Simulation summary

Calculations on Ta3Re2Au5 (space group No. 123) with r2SCAN yield a calculated band gap of 0.00 eV.
Calculations on EuZnGaSi5As2 (space group P-3m1) with HSE06 yield a calculated band gap of 0.50 eV.
Calculations on PdPt2P6 (space group No. 58) with HSE06 yield a calculated band gap of 0.00 eV.
Calculations on LiMg2GeO3N (space group No. 31) with HSE06 yield a calculated band gap of 4.21 eV.
Calculations on Y3C2Cl (space group P-3m1) with HSE06 yield a calculated band gap of 0.93 eV.
Calculations on Cs3WSbTe3 (space group No. 62) with r2SCAN+rVV10 yield a calculated band gap of 0.94 eV.
With r2SCAN, we obtain for In3W5O15 (space group No. 127) a calculated band gap of 0.00 eV.
Calculations on ScCrBC (space group No. 186) with r2SCAN yield a calculated band gap of 0.00 eV.
Calculations on stannite Ag2ZnSiSe4 with HSEsol yield a calculated band gap of 1.39 eV.
With DD-RSH-CAM with spin-orbit coupling, we obtain for InGeSiP (space group Cc) a calculated band gap of 1.24 eV.
With HSE06, we obtain for LiAsO3 (lithium metaarsenate) (space group No. 161) a calculated band gap of 3.33 eV.
With r2SCAN+U, we obtain for Li6Mg7Ni12Ta2O27 (space group No. 164) a calculated band gap of 3.46 eV.
Calculations on Nd3AlS6 (space group No. 36) with HSEsol (remark: 4f levels left out) yield a calculated band gap of 2.85 eV.
With r2SCAN, we obtain for Ba3TiO5 (space group No. 38) a calculated band gap of 2.32 eV.
With r2SCAN, we obtain for Tl2HgInO4 (space group No. 123) a calculated band gap of 0.00 eV.
With G0W0 with spin-orbit coupling, we obtain for RbGeSbO5 (space group No. 33) a calculated band gap of 5.27 eV.
Calculations on Zr4O7(O2) (space group No. 1) with r2SCAN yield a calculated band gap of 3.81 eV.
With HSE06, we obtain for orthorhombic palladium diselenide (space group No. 61) a calculated band gap of 0.59 eV. As measured, it has a band gap of 0.49 eV (layered pentagonal, 300 K, photoconductor spectral response).
Calculations on B2P2H7F3 (space group No. 1) with HSE06 yield a calculated band gap of 6.88 eV.
With r2SCAN, we obtain for BaTa4O6 (space group No. 123) a calculated band gap of 0.00 eV.
Calculations on Mg2ScTaO6 (space group No. 146) with r2SCAN+U yield a calculated band gap of 4.62 eV.
Calculations on BaZnOS (barium zinc oxysulfide) (space group No. 63) with r2SCANh yield a calculated band gap of 3.34 eV. When it is measured, the band gap is 3.9 eV (powder, diffuse reflectance).
Calculations on Be6Si4CO12 (space group No. 217) with r2SCAN yield a calculated band gap of 6.36 eV.
Calculations on CuIn (space group No. 191) with r2SCAN+rVV10 yield a calculated band gap of 0.00 eV.
With PBE0, we obtain for Ba2SiO3(CN2) (space group No. 167) (spin polarization neglected) a calculated band gap of 5.39 eV.
With r2SCAN+rVV10, we obtain for In4TeSe2 (space group No. 58) a calculated band gap of 0.38 eV.
Calculations on GeSe (space group Cmcm) with HSE06 with spin-orbit coupling yield a calculated band gap of 0.34 eV. Experiment gives GeSe (Pnma) a band gap of 1.13 eV (single crystal, room-temperature absorption).
With HSE06, we obtain for Cs(OF2)(PF6) (space group P-1) a calculated band gap of 6.43 eV.
With HSE06, we obtain for BiScS3 (space group Pnma) a calculated band gap of 2.40 eV.
With r2SCAN, we obtain for LaMnSbO (space group P4/nmm) a calculated band gap of 0.72 eV.
Calculations on MoO(OH) (space group No. 160) with r2SCAN+U yield a calculated band gap of 3.72 eV.
With HSE06, we obtain for KAgSe (space group No. 63) a calculated band gap of 2.62 eV.